Simulation summary

PbSnO₃ [R-3], +4.5% axial strain in the [1-100] direction | SevenNet-l3i5 (machine-learned potential) | ΔE vs. the undeformed cell 9.949 meV per atom | applied uniaxial stress (σ > 0 for tension) 4.115 GPa
ScCsSe₂O₈ [P-3m1], constrained to the ScTlSe₂O₈ lattice | MS2 (remark: doubtful) | hole effective mass (harmonic mean over directions) 2.886 m_e
Mo₅Ni₄ [I4/mmm], +1% axial strain in the [110] direction | r²SCAN | atomic volume 13.3 Å³ per atom
BaPbCu₂Se₂F₂ [P4mm] | r²SCAN | m_e* 0.27 m_e
TaTi2C [Cmmm] | PBEsol | reflectance at 589 nm 52.31 % | index of refraction n for 589 nm light 3.078 | index of refraction n for 193 nm light 1.599 | optical constant k at λ = 193 nm 2.238
Rb₂NaSmCl₆ [Fm-3m] | PET-OMat-S (machine-learned potential) | formation energy per atom -2.26 eV per atom
ordered TlOCl₀.₅Br₀.₅ [Pmm2] | MACE-MPA-0+D3(BJ) (machine-learned potential) (remark: without LO-TO splitting) | ω_max(Γ) 550 cm^-1
SrCaIrPtSn₄ [Amm2], biaxially strained by +1% in the (001) plane, cell otherwise fixed | HSE06 | average DOS within approximately ±0.2 eV of the Fermi level 0.311 states/eV per atom | ΔE vs. the undeformed cell 3.115 meV per atom | avg. in-plane stress (+ = tension) 2.018 GPa
WCo₇ [Fm-3m], -1% isotropic strain within the (001) plane | PBEsol+DMFT | largest local d moment surviving at long times in the paramagnet 0.823 Bohr magnetons | maximum equal-time d-shell moment 1.649 Bohr magnetons | quasi-particle mass in units of the bare band mass 1.810
CdCO₃ [R-3c], constrained to the ZnCO₃ lattice | PBEsol | lowest ω_opt(Γ) (< 0 if imaginary) -144.6 cm^-1 | direction-averaged optical dielectric constant 3.525 | polarization-averaged long-wavelength refractive index 1.877 | birefringence (n_e − n_o) -0.247 [experiment: unstrained CdCO3 (otavite, calcite type, R-3c): refractive index 1.612 (at 589 nm, along c)]
CrAg₃Te₄ [P-43m] | HSE06 | magnetic moment per atom 0.13 μB per atom
TlGaTe₂ [Ama2] | HSE06 | calculated direct band gap 1.380 eV | hole effective mass (harmonic mean over directions) 0.781 m_e [experiment: TlGaTe2 (I4/mcm): hole mass 0.73 m_e (Hall effect analysis)]
SiO₂ [Ia-3d], +1.5% isotropic strain within the (111) plane | non-SCC DFTB (tight binding) | ΔE vs. the undeformed cell 3.357 meV per atom | avg. in-plane stress (+ = tension) 2.214 GPa
NiAg₂In₃ [P3m1] | r²SCAN | atomic volume 19.8 Å³ per atom
BaAgF₆ [R-3m] | r2SCAN-L | calculated band gap 0.00 eV
GaBi [I4/m], constrained to the InBi lattice | r²SCAN | calculated band gap 0.00 eV
BaMg₂La [Fm-3m] | SevenNet-0 (machine-learned potential) | isotropic shear modulus μ (Hill approximation) 7.93 GPa | modulus of elasticity (Hill average) 21.35 GPa | elastic stiffness c11 27.17 GPa | elastic stiffness c12 21.16 GPa | elastic stiffness c44 14.83 GPa | ν_VRH 0.346
TiCo₃Al₅ [Imm2] | PBEsol | formation energy per atom -0.27 eV per atom
Hf₃Nb₃Ge₂Si [P-62m] | mBEEF | reflectance at 589 nm 60.02 % | index of refraction n for 589 nm light 4.001 | optical constant k at λ = 589 nm 3.876 | index of refraction n for 193 nm light 1.723 | optical constant k at λ = 193 nm 2.016
Sr3Rh7Cu2 [R-3m], at 10 GPa | PET-OMat-S (machine-learned potential) | atomic volume 16.9 Å³ per atom
Xe [Fm-3m], at 4 GPa | LDA | hole effective mass (harmonic mean over directions) 0.791 m_e
SeF₆ [Im-3m], pressurized to 6 GPa | HSE06+D3 | calculated direct band gap 7.006 eV | elastic stiffness c11 146.1 GPa | elastic stiffness c12 13.55 GPa | elastic stiffness c44 -3.64 GPa
UNi₂ [Cmcm] | rVV10 | average DOS within approximately ±0.2 eV of the Fermi level 1.804 states/eV per atom
CrRu₄ [I4/m] | MACE-MPA-0 (machine-learned potential) | bulk modulus B 295 GPa